| formula | symmetry | system | theory | remark | result | experiment |
|---|---|---|---|---|---|---|
| CuAl2AsSe2 | I-4m2 | - | r2SCAN+rVV10 | - | bulk elastic modulus 76 GPa | - |
| Ba2ZnN2 | I4/mmm | - | HSE06 with spin-orbit coupling where it matters, over all directions | - | electron effective mass m* 0.64 m_e | - |
| Li2CdGeS4 | Pmn21 | neutral S vacancy | r2SCAN+rVV10 | - | vacancy-induced change in total magnetic moment 0.00 Bohr magnetons | - |
| AgGaTeS | Cc | Li on Ga's site | the study of a defect (r2SCAN+rVV10, against HSE06's band edges) | - | mid-gap defect formation energy in the most favourable chemical-potential limit 1.35 eV | - |
| diamond-cubic Ge | Fd-3m | - | r2SCAN+rVV10 | - | bulk elastic modulus 74 GPa | bulk modulus 77 GPa (diamond cubic) |
| ZnPdDy | P-62m | - | r²SCAN | 4f moments left out | net spin moment 0.00 μ_B/atom | - |
| SrCa4O5 | C2/m | - | r²SCAN | - | density 3.77 g/cm^3; E_hull (compound itself excluded from the hull) 20 meV/atom; cohesive energy E_c 5.58 eV atom⁻¹ | - |
| Pd5CaGe2 | I4/mmm | - | r²SCAN | - | net spin moment 0.00 μ_B/atom | - |
| rhombohedral Sb2Se3 | R-3m | - | r2SCAN+rVV10 | - | density 5.87 g/cm^3; E_hull (compound itself excluded from the hull) 17 meV/atom; cohesive energy E_c 3.01 eV atom⁻¹ | Sb2Se3 (Pnma): cohesive energy 2.82 eV per atom (heats of formation); Sb2Se3 (orthorhombic, Pnma): density 5.81 g/cm³ (298 K) |
| Ti3Zr5Pb8O24 | Pm | Mn_Zr | r2SCAN, against HSE06's band edges | - | donor ionization energy 3.32 eV; acceptor charge transition level referenced to the VBM 1.65 eV; min(E_T − E_V, E_C − E_T) for the deepest defect level 1.65 eV | - |
| Fe7Ti3O15 | Cc | - | r²SCAN | - | cell volume per atom 10.2 A^3/atom | - |
| Al2ZnGeN4 | I-42m | - | HSE06 | - | calculated electronic band gap 4.20 eV | - |
| SrCaMg(BO3)2 | Cm | (010) surface | r²SCAN | - | E_surf 1.66 J m-2 | - |
| Ga35MnN36 | Cm | (100)-oriented surface | r²SCAN | may be polar | E_surf 1.83 J m-2 | - |
| InCdSbTe | R3m | - | HSE06 with spin-orbit coupling where it matters, averaged at 300 K, over all directions | - | avg. m_h* at the HSE06 level 0.23 m_e | - |
| Zr3Hf5N2 | Ibam | (310)-oriented surface | r²SCAN | - | E_surf 1.81 J m-2 | - |
| SnMgLi2S4 | Pmn21 | - | r²SCAN | - | cell volume per atom 22.2 A^3/atom | - |
| Ba2Cu5Si4 | C2/m | (001) surface | RPBE | - | DFT-RPBE adsorption energy E_ads of N -0.17 eV | - |
| AlGa3N4 | Pm | - | r2SCAN+rVV10 | - | density 5.48 g/cm^3; E_hull (compound itself excluded from the hull) 4 meV/atom; cohesive energy E_c 4.95 eV atom⁻¹ | - |
| Sc4PSe3 | Cmmm | (201) surface | r²SCAN | - | work function φ 3.07 eV | - |
| LiInC2N4 | Pbcn | (001)-oriented surface | r²SCAN | - | E_surf 0.53 J m-2 | - |
| RhGdTe | F-43m | - | r²SCAN | - | largest site-resolved magnetic moment 7.05 Bohr magnetons; volume magnetization μ_0M 1.16 T; magnetic energy difference ΔE = E_other − E_FM (lowest-energy other order) 3 meV per magnetic atom | - |
| Ir7WN16 | P1 | - | r²SCAN | the magnetic order is undecided | largest site-resolved magnetic moment 0.43 Bohr magnetons; volume magnetization μ_0M 0.05 T; magnetic energy difference ΔE = E_other − E_FM (lowest-energy other order) 0.0 meV per magnetic atom | - |
| Ba2CoMoO6 | Fm-3m | - | r²SCAN | - | largest site-resolved magnetic moment 2.60 Bohr magnetons; volume magnetization μ_0M 0.00 T; magnetic energy difference ΔE = E_other − E_FM (lowest-energy other order) -16 meV per magnetic atom | ordered moment 2 μB (for Co, 4 K, neutron diffraction) |